{"compound": "tungsten molybdenum silicide W2MoSi6", "space_group": "C222", "system": "(001)-oriented surface, 6.6 Å thick", "method": "PBE", "work function [eV]": 4.25}
{"compound": "NiAs-type chromium antimonide", "experiment": "volume 19.88 Å³/atom (diffraction)", "method": "PBE", "volume [Å³ per atom]": 20.4}